According to PBE+D3(BJ), vanadium disulfide (VS2) (space group No. 164) (+3.6% (0001) biaxial strain) has a volume of 16.7 Å³/atom. At the rev-vdW-DF2 level, ScB2N3 (space group No. 194) shows a density of states within about 0.4 eV of the Fermi level of 0.226 states/eV per atom. In experiments on ZnSnO3 (R-3), the optical gap is 3.7 eV (at an unstated temperature, by optical absorption). According to HSE06@PBE, ZnSnO3 (space group C2/m) has a calculated smallest direct gap of 3.207 eV. At the PBE level, Al7P2As5 (space group No. 160) shows a hole mass (harmonic mean over directions) of 0.275 m_e. According to PBE+D3(BJ), titanium disulfide (TiS2) (space group No. 164) ([1-100] axis strained by +2.4%, remaining dimensions unchanged) has a mean Fermi velocity of 3.026 10⁵ m/s, an energy relative to the unstrained cell of 4.503 meV/atom and a uniaxial stress, positive in tension of 3.303 GPa. At the LDA level, rhombohedral trinickel diselenide (space group No. 155) (remark: without LO-TO splitting) shows a top optical phonon of 293 cm-1. According to PBE, β-yttrium pyrosilicate (remark: doubtful) has a hole mass (harmonic mean over directions) of 2.547 m_e. At the SevenNet-0 (machine-learned potential) level, HfVO4 (space group No. 119) (remark: without LO-TO splitting) shows a top optical phonon of 574 cm-1. According to PET-OMat-S (machine-learned potential), GeGa2Te4 (space group I-4m2) has an energy of formation of -0.07 eV/atom. According to PBE, V2W5N7 (space group No. 38) has a longest distance from V to its first shell of neighbours of 2.151 Å. At the vdW-DF-C09 level, NbW3S8 (space group Pmm2) (+1% biaxial strain in the (010) plane) (remark: doubtful) shows a density of states within about 0.4 eV of the Fermi level of 0.227 states/eV per atom. According to PET-OMAD-S (machine-learned potential), LaBiAl2O6 (space group R32) (+1.5% biaxial strain in the (0001) plane) has an energy relative to the unstrained cell of 6.416 meV/atom and a mean in-plane stress, positive in tension of 6.106 GPa. According to r2SCAN, a sheet of Sc2Se2Te has a calculated smallest direct gap of 1.427 eV. According to PBE, Mn2Pd3Ag3 (space group No. 107) (ε_[001] = -1.5%, uniaxial) has a lattice constant a of 4.021 Å, a lattice constant c of 15.86 Å, a density of 9.748 g/cm³, a mean distance to the nearest neighbour of 2.767 Å, a shortest distance from Mn to its first shell of neighbours of 2.712 Å and a longest distance from Mn to its first shell of neighbours of 2.958 Å. According to SCAN, Ba2TiSnO6 (space group No. 123) (remark: doubtful: it includes the strain energy of another functional's geometry) has an energy of formation of -2.97 eV/atom. In the lab, LaNbO4 (monoclinic fergusonite, C2/c) shows a band gap of 4.35 eV (powder, UV-vis diffuse reflectance). According to HSEsol, lanthanum niobate (LaNbO4) (space group No. 115) has a calculated band gap of 2.66 eV.